Simulation summary

Crystal & Symmetry & Functional & Result & experimental value \\
\hline
PtS2 & Pa-3 & DFT-LDA & ΔEf -0.35 eV/atom & PtS2 (P-3m1): formation enthalpy -108.8 kJ/mol, or -0.3759 eV/atom \\
Cu2GaAlSe4 & I-4, tetragonal & GGA-PBEsol & calculated min. direct gap 0.518 eV & - \\
fcc nickel & - & GGA-PBEsol & near-Fermi-level density of states (DOS, window half-width ≈ 0.2 eV) 1.714 states/eV per atom; Fermi-surface average of vF 2.814 10⁵ m/s; near-EF spin polarization -79.55 %; largest on-site spin moment 0.695 Bohr magnetons & ordered moment 0.62 μB (for Ni, neutron scattering) \\
MgCu2-type ZrZn2 & - & LDA+SOC & near-Fermi-level density of states (DOS, window half-width ≈ 0.2 eV) 1.261 states/eV per atom & - \\